* Sr2PdCoSi2 (space group P-4m2): PBEsol+SOC net magnetic moment 0.07 μB/atom
* UWB4 (space group Cmmm): AM05+SOC (remark: doubtful) net magnetic moment 0.01 μB/atom
* MgMnSn (space group P4/nmm), spins alternating (001) planes: v2-sregTM net magnetic moment 0.00 μB/atom
* YMn3Al3GaO12 (space group R-3), spins parallel: HISS net magnetic moment 0.60 μB/atom
* Co3CuAl4 (space group P3m1): HSE12 net magnetic moment 0.66 μB/atom
* NbRhCo4 (space group F-43m), spins up-up-down-down: PBEsol net magnetic moment 0.00 μB/atom
* NaMnO2 (space group P2/c), +1.5% uniaxial strain along [001], other dimensions held: PBEsol net magnetic moment 0.00 μB/atom
* Fe3Pt12Al (space group P4/mmm): HSE06 net magnetic moment 0.42 μB/atom
* MnRhCoSi (space group F-43m), -2% biaxial strain in the (001) plane: PBEsol net magnetic moment 1.25 μB/atom
* rutile VO2 (space group P42/mnm), +1.5% uniaxial strain along [110]: HSE06 net magnetic moment 0.33 μB/atom
* CsReF6 (space group R-3m): mTASK net magnetic moment 0.25 μB/atom
* Mn3ZnGe2 (space group P6/mmm): PBEsol (remark: doubtful) net magnetic moment 0.80 μB/atom
* monoclinic FeNbO4 (space group P2/c), +2% biaxial strain in the (001) plane, other dimensions held: HSE06 net magnetic moment 0.83 μB/atom
* MnFe4Al3 (space group P4/mmm), +2% uniaxial strain along [001]: r²SCAN (remark: doubtful: it relaxed to a cell whose proportions differ from the given one's by over 8%) net magnetic moment 1.58 μB/atom
* VZrPtS6 (space group P3m1), on the lattice of HfZrPtS6: rev-vdW-DF2 net magnetic moment 0.12 μB/atom
* Mn2CoIn (space group F-43m), +2.4% biaxial strain in the (001) plane: SOGGA (remark: doubtful) net magnetic moment 0.43 μB/atom; vs expt.: unstrained Mn2CoIn (F-43m): saturation moment per atom = 0.475 μB (polycrystal, 5 K, SQUID)